DFT results

When ScAlPAs [R3m, rhombohedral] (under biaxial strain of -1% in the (11$\bar{2}$0) plane) is calculated with DFT-r2SCAN, the computed direct gap E$_{g}$,dir is 1.776 eV.

We ran r2SCAN+D3(BJ) on Hf$_{6}$TeSe$_{3}$ [Amm2, orthorhombic] (under biaxial strain of +0.5% in the (001) plane) and found that its softest optical mode frequency at q = 0 (negative if unstable) is 67.90 cm^-1.

When TiWCu [P4/nmm] is calculated with PET-OMat-S (machine-learned potential), the bulk modulus is 177 GPa.

We ran DFT-r2SCAN on titanium dioxide(B) [C2/m, monoclinic] (remark: without LO-TO splitting) and found that its highest optical phonon frequency at Γ is 851 cm^-1. Experiment gives TiO2 (C2/m) a highest zone-centre phonon of 857 cm⁻¹ (nanostructure, Raman spectroscopy).

When Ag$_{2}$CdI$_{4}$ (silver cadmium iodide) [P$\bar{4}$2m, tetragonal] is calculated with DFT-HSE06, the computed band gap is 2.82 eV.

When wurtzite magnesium telluride [P6$_{3}$mc, hexagonal] is calculated with AM05, the computed direct gap E$_{g}$,dir is 2.457 eV. Experimentally, it has a band gap of 3.49 eV (β, wurtzite, direct).

When intermetallic ScRhCuAu [Pmmm, orthorhombic] (constrained to the ScRhPtAu lattice) is calculated with DFT-r2SCAN, the electron-phonon coupling strength λ is 0.126 and the electronic mean free path at T = 300 K is 28.12 nm.

When L12 Pt3Sn [Pm-3m] (+1% biaxial strain in the (001) plane) is calculated with DFT-r2SCAN, the calculated density is 17.79 g cm⁻³, the average nearest-neighbor distance is 2.843 angstrom, the distance from platinum to the closest atom in its first coordination shell is 2.843 angstrom, the longest Pt bond length in the first coordination shell is 2.875 angstrom and the out-of-plane strain normal to (001) is -1.253 %.